rev-vdW-DF2 predicts that AsSb3P2 (Cm) has a cell volume per atom of 26.2 Å^3/atom. HSE06 predicts that LaSb2O4Br (P4/mmm) has a cell volume per atom of 17.2 Å^3/atom. MACE-MPA-0 (machine-learned potential) predicts that ordered Sr2AlGeAs0.5P0.5 (Pm, no. 6) has a cell volume per atom of 29.5 Å^3/atom. PBEsol gives zinc-blende CdSe a cell volume per atom of 28.2 Å^3/atom. Measurements on CdSe (P63mc) find a volume of 28.05 Å³/atom (diffraction). r2SCAN predicts that ordered AgAl0.75Ga0.25Te2 (Cm, no. 8) has a cell volume per atom of 31.0 Å^3/atom. r2SCAN gives Cr2Mo (P63/mmc, no. 194) a cell volume per atom of 12.9 Å^3/atom. optPBE-vdW predicts that Bi2MgBa (P4/nmm, no. 129) has a cell volume per atom of 35.2 Å^3/atom. PBEsol predicts that ordered Ba0.75Ca0.25RuO3 (Amm2, no. 38) has a cell volume per atom of 12.3 Å^3/atom. r²SCAN+D4 gives ordered Mg0.5Cd0.5S0.75Se0.25 (Pmmm, no. 47) a cell volume per atom of 19.6 Å^3/atom. SevenNet-0 (machine-learned potential) predicts that Zn3S2Te (Imm2) has a cell volume per atom of 23.1 Å^3/atom. PBEsol predicts that ordered Ca2Zn0.5Cd0.5Si (P4/mmm, no. 123) has a cell volume per atom of 23.4 Å^3/atom. r2SCAN gives ZnCdMgSe3 (Imm2, no. 44) a cell volume per atom of 25.9 Å^3/atom. r2SCAN gives AuSbO2 (R-3m, no. 166) a cell volume per atom of 17.2 Å^3/atom. PET-OMat-S (machine-learned potential) gives Sn2CuLi2 (I41/amd, no. 141) a cell volume per atom of 19.1 Å^3/atom. PBEsol predicts that cubic GaV4Se8 has a cell volume per atom of 19.5 Å^3/atom. As measured, GaV4Se8 (F-43m) has a volume of 20.02 Å³/atom (diffraction). SevenNet-0 (machine-learned potential) gives AuPt3 (Pmmm, no. 47) a cell volume per atom of 16.2 Å^3/atom.